Computed values

When ordered Ge₀.₅Si₀.₅O₂ (space group #65) is calculated with r2SCAN, the calculated E_gap is 3.83 eV.

When an atomically thin sheet of ordered GaSe₀.₅S₀.₅ (space group #12) (1L nanosheet) is calculated with LDA, the valence band maximum below the vacuum level is 6.15 eV.

We ran optB88-vdW on ordered Hf₀.₅Zr₀.₅Cl₄ (space group #3) and found that its formation energy is -2.12 eV atom⁻¹.

When Mg3Tm (space group Pm-3m) is calculated with PBEsol, the DOS near EF (about ±0.2 eV) is 2.926 states/eV per atom, the mean Fermi speed is 1.507 10⁵ m/s, the spin polarization ratio near the Fermi energy is -74.04 % and the highest spin moment of any atom is 1.292 μ_B.

When an atomically thin sheet of 1T-HfSe₂ (4-layer slab) is calculated with HSE06@PBE, the valence band maximum below the vacuum level is 5.87 eV.

We ran PET-OMat-S (machine-learned potential) on FeMn (space group #123) and found that its formation energy is 0.00 eV atom⁻¹.

When an atomically thin sheet of 6R-PbI₂ (space group #166) (3-layer slab) is calculated with LDA, the valence band maximum below the vacuum level is 6.17 eV.

When the (11-20) surface of TaPbSe2 (space group P-6m2) (8.5 Å film) is calculated with PW91 (remark: doubtful), the DOS near EF (about ±0.2 eV) is 0.458 states/eV per atom.

We ran PBEsol on AlAgCo₄Ti₂ (space group #65) and found that its V/N is 12.3 A^3/atom.

We ran EAM (force field) on the AgAu (11-20) surface (space group #166) (d_slab = 4.3 Å) and found that its E_surf is 1.16 J m-2.

When the NiNbSi (110) surface (space group #216) (d_slab = 10.0 Å) is calculated with PBE, the vacuum work function is 4.53 eV.

We ran PET-MAD-S 1.6 (machine-learned potential) on Al8GeP7 (space group Cm) (close pair) and found that its E(pair) − E(isolated defects) is -0.551 eV.

We ran PBEsol on the SnPbSSe (11-20) surface (space group #160) (d_slab = 8.5 Å) and found that its valence band maximum below the vacuum level is 4.57 eV.

When a C substitutional on N in Ge₃N₄ (space group #220) (1 of 16 replaced) is calculated with PBE (remark: doubtful: it includes the strain energy of another functional's geometry), the substitution energy is 2.08 eV.

We ran PBE on hexagonal Gd₂O₃ (space group #164) and found that its V/N is 14.5 A^3/atom. In experiments on Gd2O3 (Ia-3), the volume is 15.80 Å³/atom (293 K, diffraction).

When Ge₂SnN₄ (space group #122) is calculated with PET-MAD-S 1.6 (machine-learned potential), the formation energy is 0.00 eV atom⁻¹.

We ran r2SCAN on a neutral Te vacancy (site 3 of 3) in ordered In₂Te₂.₅S₀.₅ (space group #8) (calculated in a cell of 30 atoms) and found that its mean outward displacement of first-shell atoms from the defect site is -0.475 Å and its largest displacement magnitude among host-lattice atoms is 0.629 Å.

When a neutral Al vacancy (next to 3 As and 1 Sb) in Al₃PAsSb (space group #156) (calculated in a cell of 24 atoms) is calculated with PBEsol, the calculated largest Eg near the Fermi energy is 0.468 eV and the calculated energy gap between occupied and unoccupied states is 0.000 eV.

When the (0001) surface of AgCu3O2 (space group R-3m) (9.4 Å film) is calculated with PBE, the E_surf is 0.18 J m-2.

We ran PET-OMat-S (machine-learned potential) on a neutral S-on-Se antisite in ordered CdS₀.₇₅Se₀.₂₅ (space group #156) (32-site supercell, all Δμ = 0 relative to the elemental phases) and found that its defect formation enthalpy ΔHf is -0.08 eV.

When Sc2In2AlGa3N8 (space group C2/m) is calculated with PET-MAD-S 1.6 (machine-learned potential), the V/N is 10.5 A^3/atom.

We ran r2SCAN on the ordered Cd₀.₈Hg₀.₂S (11-20) surface (space group #160) (d_slab = 8.3 Å) and found that its ⟨dNN⟩ is 2.486 Å, its film thickness (nucleus to nucleus) is 6.785 Å and its minimum nearest-neighbour distance is 2.469 Å.

When the (100) surface of Te2Se (space group C2) (10.8 Å film) is calculated with PBE+D3, the valence band maximum below the vacuum level is 4.77 eV.

We ran rev-vdW-DF2 on a Zn substitutional on Al in GaAlIn₂Te₄ (space group #156) (1 of 4 replaced) (remark: doubtful: the moment doesn't fit the electron count, so bands are partly filled on this k-mesh) and found that its calculated energy gap between occupied and unoccupied states is 0.000 eV.

When an atomically thin sheet of Td-WTe₂ (2-layer slab) is calculated with PBE+D3(BJ), the vacuum work function is 4.36 eV. In the lab, WTe2 (Pmn21) shows a work function of 4.9 eV ((001) face, laser ARPES).

When the ordered In₀.₂Ga₀.₈P (11-20) surface (space group #160) (d_slab = 3.9 Å) is calculated with LDA, the calculated E_gap is 1.78 eV.

We ran SevenNet-0+D3(BJ) (machine-learned potential) on a neutral Te vacancy (site 2 of 4) in BiSbSeTe₂ (space group #8) (30-site supercell, all Δμ = 0 relative to the elemental phases) and found that its defect formation enthalpy ΔHf is 1.27 eV.

We ran r2SCAN on In₈O₁₁N (space group #1) (middle impurity pair) and found that its cell parameter a is 7.888 Å, its b-axis length is 7.920 Å, its unit cell dimension c is 7.985 Å and its d_min(N–N) is 3.461 Å.

We ran PBE on the (11-20) surface of Sn2CGe (space group R3m) (4.0 Å film) and found that its E_surf is 0.42 J m-2.

We ran PBE on Zn₂SrSb₂ (space group #164) and found that its V/N is 27.9 A^3/atom. In experiments on Zn2SrSb2 (P-3m1), the volume is 27.06 Å³/atom (diffraction).

We ran MACE-MPA-0 (machine-learned potential) on GaIn₂Sb₃ (space group #44) and found that its bulk modulus B0 is 44 GPa.

We ran PBEsol on InGa3As3Sb (space group Cm) and found that its minimum nearest-neighbour distance is 2.419 Å.